[DFT-r2SCAN] Fe5PtNi6 [Immm, no. 71] (remark: doubtful: it includes the strain energy of another functional's geometry): formation energy from the elements = -0.13 eV atom⁻¹
[MACE-MPA-0+D3(BJ) (machine-learned potential)] Au2AlGaO4 [R-3m, no. 166], at the lattice parameters of Ag2AlGaO4: bulk modulus K = 162 GPa
[GFN1-xTB (tight binding)] Bi4SnSe4 [C2/m, no. 12]: bulk modulus K = 22 GPa
[DFT-r2SCAN] FePdS2 [P-6m2, no. 187], P = 8 GPa (remark: doubtful): magnetization M = 0.60 Bohr magnetons per atom
[DFT-PBEsol] Y5Zn3 [P63/mcm]: formation energy from the elements = -0.18 eV atom⁻¹
[SevenNet-0 (machine-learned potential)] CdIn2O4 [R3m, no. 160]: atomic volume = 14.5 A^3/atom [experiment: CdIn2O4 (Fd-3m): volume 13.75 Å³/atom (diffraction)]
[DFT-PBEsol] Fe9Co2Mn [P4/mmm, no. 123]: wavenumber of the lowest-lying optical phonon at the Brillouin zone centre (negative if imaginary) = 154.8 cm⁻¹
[DFT-r2SCAN] Sc2GaAlN4 [P4mm, no. 99] (remark: doubtful): me* = 0.28 m_0
[DFT-r2SCAN] beta-CuCNS [R3m], +0.8% uniaxial strain along [11-20]: atomic volume = 17.0 A^3/atom [experiment: unstrained CuCNS (Pbca): volume 16.53 Å³/atom (diffraction)]
[HSE06+D3(BJ)] BiI2 [C2/m, no. 12]: calculated lowest direct band-gap energy E_dir = 1.256 eV
[DFT-PBEsol] BaCaAsBr [R-3m, no. 166]: me* = 0.65 m_0
[GAM] TaMnCoAl [F-43m]: wavenumber of the lowest-lying optical phonon at the Brillouin zone centre (negative if imaginary) = 216.8 cm⁻¹
[DFT-PBEsol] Y3Sc3C2 [C2/m, no. 12], C2/m atomic arrangement with 61% mixed pairs: atomic volume = 21.7 A^3/atom
[DFT-r2SCAN] InTlF6 [R-3, no. 148]: bulk modulus K = 26 GPa
[DFT-r2SCAN] C15 LaNi2 [Fd-3m]: density = 8.717 g/cm³, mean nearest-neighbour distance = 2.733 Å, a = 7.310 Å, mean distance between the lanthanum site and the 16 closest atoms = 3.064 Å [experiment: a = 7.312 Å (diffraction)]
[DFT (LDA)] TiSn3S6Se2 [C2, no. 5] (remark: doubtful: it includes the strain energy of another functional's geometry): formation energy from the elements = -0.64 eV atom⁻¹
[PET-OMat-S (machine-learned potential)] Pb4STe3 [R-3m, no. 166], R3m atomic arrangement with 25% mixed pairs: formation energy from the elements = -0.43 eV atom⁻¹
[r2SCAN-L] InGa2Sb3As6 [P3m1, no. 156] (remark: doubtful: it includes the strain energy of another functional's geometry): formation energy from the elements = -0.04 eV atom⁻¹
[PET-OMat-S (machine-learned potential)] Zr2P2Te [Immm, no. 71]: wavenumber of the lowest-lying optical phonon at the Brillouin zone centre (negative if imaginary) = 45.13 cm⁻¹
[DFT (LDA)] MgSr [Pm-3m, no. 221] (remark: doubtful): Poisson's ratio (Voigt–Reuss–Hill average) = 0.246
[DFT-r2SCAN] KAlO2 [Pbca, no. 61], +1.6% biaxial strain parallel to (001): atomic volume = 14.5 A^3/atom [experiment: unstrained KAlO2 (Pbca): volume 14.35 Å³/atom (diffraction)]
[optB86b-vdW] PdAu2Zn5 [I4/mmm, no. 139] (remark: doubtful: it includes the strain energy of another functional's geometry): formation energy from the elements = -0.25 eV atom⁻¹
[TASK] Ga6AlP6As [R3m], at 2 GPa: calculated lowest direct band-gap energy E_dir = 2.348 eV
[DFT-r2SCAN] hexagonal FeGe [P6/mmm], +3% uniaxial strain along [0001]: a = 4.969 Å, c = 4.235 Å, density = 7.067 g/cm³, mean nearest-neighbour distance = 2.509 Å, shortest Fe–neighbor distance in the first coordination shell = 2.485 Å, distance from Fe to its farthest first-shell neighbor = 2.558 Å [experiment: FeGe (B35 (CoSn-type) kagome, above CDW transition, P6/mmm): a = 4.983, c = 4.049 Å (single crystal, 150 K, synchrotron single-crystal XRD)]
[MACE-MPA-0 (machine-learned potential)] CrGaF6 [P3, no. 143]: atomic volume = 12.8 A^3/atom
[DFT-r2SCAN] ZrTiSn2Se2 [P4mm, no. 99], P = 1 GPa: a = 3.921 Å, c = 8.210 Å, density = 7.031 g/cm³, mean nearest-neighbour distance = 2.769 Å, shortest Ti–neighbor distance in the first coordination shell = 2.733 Å, distance from Ti to its farthest first-shell neighbor = 2.975 Å
[vdW-DF2] CdHg5 [P-62m, no. 189]: calculated E_gap = 0.00 eV
[r2SCAN+rVV10] Ag2MoBr6 [R-3, no. 148]: magnetization M = 0.22 Bohr magnetons per atom
[SevenNet-0+D3(BJ) (machine-learned potential)] Sn2SeSO10 [C2, no. 5], P = 4.5 GPa: atomic volume = 12.9 A^3/atom
[DFT-r2SCAN] Ag13In3 [Amm2]: distance from In to its farthest first-shell neighbor = 3.129 Å
[DFT-r2SCAN] Mn8O [Fm-3m, no. 225] (remark: doubtful: the cell isn't fully relaxed): atomic volume = 13.9 A^3/atom
[DFT-HSE06] Mg2CdZnS4 [P3m1, no. 156]: me* = 0.23 m_0